| Formula | Space group | Method | Remark | Atomic volume [A^3/atom] | measured |
|---|---|---|---|---|---|
| FeCoPdNi | P4mm | DFT (PBEsol) | - | 11.8 | - |
| Ni7Al3 | C2/m | r²SCAN+rVV10 | - | 11.0 | - |
| AsPN2F4 | Cm | PBEsol+D3(BJ) | - | 13.4 | - |
| Pt6Ni5Al | C2/m | EAM (force field) | - | 13.0 | - |
| Y2ZrSb3 | I4/mmm | r2SCAN meta-GGA | - | 28.0 | - |
| BaSr2Mg3O6 | C2 | HSE06 hybrid DFT | - | 15.8 | - |
| CuIrIn4 | P4/mmm | DFT-LDA | - | 20.2 | - |
| AuInSb | P3m1 | r2SCAN meta-GGA | - | 24.7 | - |
| ScNi8P2 | C2/m | r2SCAN meta-GGA | - | 11.6 | - |
| MgHgPbSiP4 | I-4 | r2SCAN meta-GGA | - | 23.7 | - |
| Ta2TiCr3P3 | Amm2 | rMS-RPBEl | - | 13.0 | - |
| Ga3Bi | P6_3/mmc | r2SCAN meta-GGA | doubtful: it relaxed to a cell whose proportions differ from the given one's by over 8% | 22.6 | - |
| Mg2LaZn4 | I4/mmm | DFT (PBEsol) | - | 18.9 | - |
| Sn2BiSbTe5 | Cm | DFT (PBEsol) | - | 33.0 | - |
| Ba2CaMoO6 | C2/m | r2SCAN meta-GGA | - | 14.8 | Ba2CaMoO6 (Fm-3m): volume 14.71 Å³/atom (diffraction) |
| rocksalt tin selenide | - | DFT-LDA | - | 25.6 | volume 27.27 Å³/atom (diffraction) |